MgLa2Zn3In4 (C222), Cd substituting for In (site 2 of 3), 1 in 12 by DFT (LDA) => density of states within about 0.4 eV of the Fermi energy 0.355 states/eV per atom
HfNbRh6 (P-6m2) by r²SCAN+SOC => density of states within about 0.4 eV of the Fermi energy 0.792 states/eV per atom
Al4PAs3 (P3m1), (11-20) surface, thickness t = 6.0 Å by r²SCAN+rVV10 => theoretical min. direct gap 1.482 eV
BaMnFeAs2 (I-4m2), (100) surface, 7.9 Å film by HSE03 (remark: doubtful) => spin polarization around the Fermi energy -5.05 %
Y3NiIn2Ga3 (P31m), Zn substituting for Ga, 1 in 9 by DFT (r2SCAN) => density of states within about 0.4 eV of the Fermi energy 0.354 states/eV per atom
Fr2AsOF5 (I4mm), neutral Fr vacancy, 36-atom cell by v2-sregTM => total spin moment per cell 1.01 μ_B, maximum local spin moment 0.253 μ_B
LaRh6Ge3As (P-6m2), bismuth at the germanium position, substitution level 1/9 by hybrid DFT (HSE06) => density of states within about 0.4 eV of the Fermi energy 0.279 states/eV per atom
CsKPdH6 (F-43m) by DFT-PBEsol (remark: doubtful) => harmonic average of the effective mass of holes over crystal directions 1.985 m_0
Ba2Au2SnAs (P-6m2), germanium at the arsenic position, substitution level 1/4 by r²SCAN+SOC (remark: doubtful: it includes the strain energy of another functional's geometry) => substitutional energy 1.05 eV
CsCuF3 (I4/mcm), neutral H interstitial, 30-atom cell by r²SCAN+SOC => density of states within about 0.4 eV of the Fermi energy 0.268 states/eV per atom
BaSnNb2O8 (C2/m) by DFT-PBEsol => theoretical min. direct gap 4.302 eV
Ca2Ti3PbO10 (P-1) by LDA+U => theoretical VBM–CBM gap 2.28 eV
potassium tantalate (R-3), (10-11) surface, thickness t = 13.6 Å by HISS => theoretical VBM–CBM gap 6.58 eV; vs experimental value: bulk KTaO3 (Pm-3m): band gap = 3.5 eV (powder, diffuse reflectance)
CdZn2Se3 (I-4m2), neutral Se vacancy (next to 2 Cd and 2 Zn), 30-atom cell, from the pure elements by DFT (LDA) (remark: doubtful: it includes the strain energy of another functional's geometry) => formation energy 3.00 eV
NiAg2Al4 (I4mm), (100) surface, thickness t = 7.1 Å by hybrid DFT (HSE06) (remark: doubtful: the cells may differ in a second way, such as a distortion that only some of them made, so their differences needn't come from the stated change) => work function Φ 4.22 eV
Sr2Sn, slab model of the (001) surface, t ≈ 10 Å, outermost Sr atoms replaced with Ca by DFT-PBEsol => ionization potential 2.90 eV